Within CAM-B3LYP, monoclinic AuCuBa2O4 (C2/m) is found to have a Debye temperature ΘD from the average sound velocity of 262.1 K.
Within HISS, rhombohedral In4Au3 (R-3m) is found to have a theoretical electronic band gap of 0.00 eV.
tetragonal Ga4Ti3HfSb4 (I4mm) was studied in PBEsol, where its mean density of states in a window of roughly ±0.4 eV centred on EF equals 0.772 states/eV per atom.
Within vdW-DF-cx, CaZn3Ge (I4mm) is found to have a mean density of states in a window of roughly ±0.2 eV centred on EF of 0.277 states/eV per atom.
Within PET-OMAD-S (machine-learned potential), tetragonal PbHgCs2Se4 (I-4) is found to have a lowest zone-center optical phonon frequency (negative if imaginary) of 20.57 cm^-1.
Within LDA, MoSi2-type PdTi2 (-1.5% uniaxial strain along [100]) is found to have a mean density of states in a window of roughly ±0.2 eV centred on EF of 0.631 states/eV per atom, an avg. Fermi velocity vF of 4.069 10⁵ m/s, a strain energy of 1.915 meV atom⁻¹ and a uniaxial stress (tension positive) of -2.468 GPa.
orthorhombic tungsten diboride (Pmmn) was studied in BEEF-vdW, where its mean density of states in a window of roughly ±0.2 eV centred on EF equals 0.161 states/eV per atom.
cubic Al2RhIr (Fm-3m) was studied in LDA, where its ΔHf equals -1.04 eV per atom.
Within HSE06, zinc-blende gallium antimonide (F-43m) (+1.2% shear strain between [001] and [110]) is found to have a theoretical electronic band gap of 0.77 eV. Experimentally, unstrained GaSb (zincblende, F-43m) has a band gap of 0.7 eV (300 K).
Within WC, tetragonal Ga3In2N5 (I-4m2) (at 2 GPa) is found to have a theoretical electronic band gap of 0.59 eV. Experimentally, Ga3In2N5 (alloy, P63mc) has a band gap of 2.05 eV (film, optical transmission).
Within PET-OMat-S (machine-learned potential), tetragonal GaAuZr2 (P4/mmm) is found to have an elastic stiffness constant C44 of 72.96 GPa, a ν_VRH of 0.352, an isotropic aggregate VP of 4.125 km/s, a polycrystalline transverse sound velocity of 1.971 km/s and a Debye temperature ΘD from the average sound velocity of 246.5 K.
Within r2SCAN+D3(BJ), rhombohedral ZnCd2BeSe4 (R3m) is found to have a mean high-frequency relative permittivity of 6.300 and a direction-averaged n(0) of 2.510.
Within HSE06, NbO-type tungsten mononitride (-1% biaxial strain in the (001) plane) is found to have a cell volume per atom of 11.2 Å3/atom. In the lab, unstrained WN (P-6m2) shows a volume of 10.23 Å³/atom (diffraction).
Within PBEsol, Ga2AlB3N2P4 (Cm) is found to have a lowest zone-center optical phonon frequency (negative if imaginary) of 78.04 cm^-1.
rhombohedral Sn4AgCo2 (R-3m) was studied in PBEsol, where its ΔHf equals -0.09 eV per atom.
Within r2SCAN+D4, Al5P3As2 (R3m) is found to have a harmonic mean of the directional hole effective masses of 0.380 m0.
monoclinic ScNa2SbS4 (P2/m) was studied in AK13, where its mean high-frequency relative permittivity equals 6.102 and its direction-averaged n(0) equals 2.470.
rhombohedral MnCd3Se4 (R3m) was studied in PBEsol (remark: not the ground state), where its net spin moment equals 0.62 μB per atom.
orthorhombic Mo3ZrCN (Imm2) was studied in PBEsol, where its room-temperature resistivity equals 38.6 uOhm cm.
Within r2SCAN, tetragonal Zn2CdMgS4 (P-42m) (remark: without LO-TO splitting) is found to have a highest phonon wavenumber at q = 0 (without LO–TO splitting) of 357 cm^-1.
rhombohedral Ga7P2As4Sb (R3m) was studied in vdW-DF-cx (remark: doubtful: it includes the strain energy of another functional's geometry), where its ΔHf equals -0.28 eV per atom.
Within PBEsol on HSE06 bands + spin-orbit coupling, orthorhombic HgMg3S4 (Cmmm) is found to have a 300 K electron mobility averaged over x, y and z of 158.0 cm²/Vs and a hole mobility at 300 K averaged over x, y and z of 18.27 cm²/Vs.
orthorhombic HfNa2Rb2Te4 (C222) was studied in HISS, where its theoretical electronic band gap equals 3.07 eV.
tetragonal Al4GaN5 (I4/m) was studied in PET-OMAD-S (machine-learned potential), where its lowest zone-center optical phonon frequency (negative if imaginary) equals 235.0 cm^-1, its directionally averaged lattice thermal conductivity κL at 300 K equals 25.33 W m⁻¹ K⁻¹, its κL perpendicular to c at 300 K equals 24.05 W m⁻¹ K⁻¹, its c-axis κ_lat at 300 K equals 27.88 W m⁻¹ K⁻¹ and its orientation-averaged phonon thermal conductivity at 300 K for isotopically pure material equals 25.49 W m⁻¹ K⁻¹.